DFT results

Calculations on Cl₃V (R3̄) with r2SCANh yield a calculated least direct gap of 2.21 eV. Experimentally, Cl3V (R-3) has a band gap of 2.08 eV (film, 1 layer, 4.3 K, scanning tunnelling spectroscopy).

Calculations on Ba2YInSe5 (Cmc21) with PBE0 yield a calculated band gap of 2.76 eV. Experiment gives it a band gap of 2.31 eV (powder, diffuse reflectance).

Calculations on LBO (LiB3O5) (Pna21) with vdW-DF2 yield a volume of 9.2 Å³/atom. Experiment gives LiB3O5 (Pna21) a volume of 8.98 Å³/atom (173 K, diffraction).

With B3LYP, we obtain for monoclinic GaSe₂Tl (geometry optimized at the r²SCAN+rVV10 level) (remark: it relaxed far from the starting structure) a calculated band gap of 2.30 eV. Experimentally, GaSe2Tl (C2/c) has a band gap of 1.93 eV.

Calculations on chalcopyrite CuInS2 (I-42d) with r2SCAN+rVV10 yield a volume of 20.9 Å³/atom. As measured, CuInS2 (I-42d) has a volume of 21.04 Å³/atom (diffraction).

With HSEsol, we obtain for hcp Hf a Debye temperature of 274 K. In experiments on it, the Debye temperature is 252 K (low-temperature value).

With r2SCANh, we obtain for AlCTi₂ MAX phase (P6₃/mmc) a lattice constant a of 3.048 Å and a lattice constant c of 13.683 Å. Experimentally, it has a = 3.058, c = 13.649 Å (polycrystal).

Calculations on bcc Ta with r2SCAN+D4 yield an elastic constant C33 of 278 GPa, an elastic constant C44 of 77.4 GPa and an elastic constant C66 of 77.4 GPa. As measured, Ta (Im-3m) has a C44 of 82 GPa (bcc).

With r²SCAN, we obtain for KO₃V (Pbcm) a cohesive energy of 5.35 eV per atom.

With r2SCAN+D3, we obtain for zinc-blende AsGa an isotropic shear modulus of 48.5 GPa, an isotropic Young's modulus of 120 GPa, an isotropic Poisson's ratio of 0.235, an elastic constant C11 of 120 GPa, an elastic constant C12 of 52.7 GPa and an elastic constant C13 of 52.7 GPa. Experimentally, AsGa (F-43m) has a shear modulus of 46.6 GPa, a Young's modulus of 118 GPa, a Poisson's ratio of 0.25, a C11 of 118.8 GPa (single crystal, 298 K, adiabatic) and a C12 of 53.8 GPa (zincblende, 300 K, recommended value).

Calculations on rhombohedral Sb2Te3 (R-3m) with BEEF-vdW yield an elastic constant C33 of 5.3 GPa, an elastic constant C44 of 6.7 GPa and an elastic constant C66 of 21.2 GPa.

With revPBE+D3, we obtain for C54 Si₂Ti an isotropic shear modulus of 133 GPa, an isotropic Young's modulus of 315 GPa, an isotropic Poisson's ratio of 0.185, an elastic constant C11 of 378 GPa, an elastic constant C12 of 28.9 GPa and an elastic constant C13 of 88.9 GPa. Measurements on Si2Ti (Fddd) find a shear modulus of 115 GPa, a Young's modulus of 270 GPa (orthorhombic) and a Poisson's ratio of 0.24.